compound, space group, case, theory, remark, result, expt.
ScV2MoC3H, "R3m, no. 160", -, isotropic Eliashberg theory in PBEsol, -, isotropic Migdal–Eliashberg critical temperature 10.4 K, -
BeCd2ZnAs8 (100) surface, "C222, no. 21", -, r²SCAN+rVV10, may be polar, surface energy per unit area 0.79 J m-2, -
Zn3TiGe2N6, "Pna2_1, no. 33", -, "r²SCAN with the gap of HSE06, with independent particles", -, extinction coefficient k of the film at 532 nm 0.00; film RI at 532 nm 2.45, -
FeTi2NbO8, "C2/m, no. 12", -, r²SCAN+U, -, lowest optical phonon frequency at Γ -94 1/cm, -
HfAl4C4, "R3m, no. 160", -, r2SCAN meta-GGA, -, mass density 5.28 g/cc; energy relative to competing phases 112 meV per atom; cohesive energy of the solid 5.99 eV/atom; Fermi-level density of states 0.25 per eV per atom, -
Mg2Ni9Ge7, "P-3m1, no. 164", -, r2SCAN meta-GGA, -, "phonon-limited resistivity at 300 K along the most conductive direction (r2SCAN) 11.89 μΩ cm; resistivity anisotropy ρ_max/ρ_min (r2SCAN) 4.41; phonon-limited resistivity at 77 K from the Ziman formula (r2SCAN) 4.27 μΩ cm; phonon-limited temperature coefficient of resistivity α (r2SCAN, 300 K) 0.357 % per K; τ_Drude (300 K, r2SCAN) 10.9 fs; plasma energy ħω_p (r2SCAN) 4.27 eV", -
NiWN2, P63/mmc, -, r2SCAN meta-GGA, -, total magnetic moment per atom 0.00 μB/atom, -
CuBe3AlO5, "P3m1, no. 156", -, r2SCAN meta-GGA, -, total magnetic moment per atom 0.00 μB/atom, -
LiZr2RhIrCuSn2, "R3m, no. 160", -, r²SCAN+rVV10, -, bulk modulus B 158 GPa, -
Lu6CrO12, "R-3, no. 148", temperature: 300, "Boltzmann equation in PET-MAD, on a structure that the potential relaxed and DFT didn't", -, "directionally averaged lattice contribution to the thermal conductivity at 300 K (MLFF + BTE) 1.71 W m⁻¹ K⁻¹; κL along the highest-κL direction (BTE, MLIP, 300 K) 1.97 W m⁻¹ K⁻¹; phonon thermal conductivity κph in the direction where it is lowest, from the Boltzmann equation with an ML potential at 300 K 1.58 W m⁻¹ K⁻¹; ratio of κL along the most conductive direction to that along the least conductive at 300 K (Boltzmann transport, ML interatomic potential) 1.25; directionally averaged lattice thermal conductivity κL of the isotopically pure crystal at 300 K from the phonon BTE with an ML potential 1.71 W m⁻¹ K⁻¹; mean relative phonon linewidth at 300 K (BTE, machine-learning potential) 6.88 %", -
Al3SiP2ON7 (10-1) surface, "Pm, no. 6", -, r2SCAN meta-GGA, may be polar, surface energy per unit area 1.93 J m-2, -
Mg5ZrTa2N8, P-1, "gap: G0W0, wavelength: 193, period: 100, width: 30, height: 150", "Meep, on r²SCAN with the gap of G₀W₀@r²SCAN", -, polarization extinction ratio (PER) of the wire grid at 193 nm 42.1 dB; wire grid polarizer transmission (193 nm) 27 %, -
Ba2YbSc2S6, "C2/c, no. 15", -, r2SCAN meta-GGA, -, bulk modulus B 52 GPa, -
trifluoramine, "P2_13, no. 198", -, HSE06 hybrid DFT, -, calculated Eg (direct) 9.30 eV, -
Ba4PtBi2 (112) surface, "I-42d, no. 122", -, r²SCAN+rVV10, -, surface energy per unit area 0.54 J m-2, -
Sr3Pt3As2, R-3m, -, HSE06 hybrid DFT, -, total magnetic moment per atom 0.00 μB/atom, -
Cu3Ge2Si3P6 (111) surface, "I-43m, no. 217", -, r2SCAN meta-GGA, may be polar, surface energy per unit area 1.15 J m-2, -
BN, P-6m2, -, r2SCAN meta-GGA, -, hydrostatic piezoelectric charge coefficient 0.0 pC/N; maximum shear piezoelectric coefficient 1.0 pC/N; max. thickness-shear k² 0.7 %, -
eta-carbide-type Ti4Cu2O, -, -, r2SCAN meta-GGA, -, atomic volume 13.2 Å3/atom, volume = 13.35 Å³/atom (diffraction)
Zn5Ga4Al, "P4/mmm, no. 123", -, "r²SCAN, from the Fermi surface", -, average plasma frequency ωp 10.71 eV, -
KZnGa3P4, P3m1, temperature: 300, "Boltzmann equation in PET-MAD, on a structure that the potential relaxed and DFT didn't", -, "proportion of lattice thermal conductivity due to interband phonon tunnelling at 300 K (Boltzmann transport, machine-learned interatomic potential) 0.84 %; τ_4ph⁻¹/τ_tot⁻¹ for heat-carrying phonons at T = 300 K (machine-learned potential, Boltzmann equation) 9.8 %; phonon mean free path at 50% cumulative lattice thermal conductivity at 300 K (BTE, machine-learning potential) 45.0 nm; BTE-calculated a-axis lattice thermal conductivity κL at T = 300 K using a machine learning potential (MLP) 15.35 W m⁻¹ K⁻¹; lattice contribution to the thermal conductivity along b at 300 K (Boltzmann transport, ML interatomic potential) 15.35 W m⁻¹ K⁻¹; c-axis κ_lat at 300 K from Boltzmann transport with a machine-learned force field 2.55 W m⁻¹ K⁻¹", -
Föppl-structure dilithium peroxide, -, -, PBE0, -, formation energy -1.44 eV/atom, formation enthalpy = -151.2 kcal/mol (298 K)
InAs, Pbam, -, r²SCAN+rVV10, -, formation energy -0.32 eV/atom, InAs (F-43m): formation enthalpy = -58.6 kJ/mol (298 K)
Cu2ZnGaTe4, "I-42m, no. 121", -, r²SCAN+rVV10, -, atomic volume 26.5 Å3/atom, -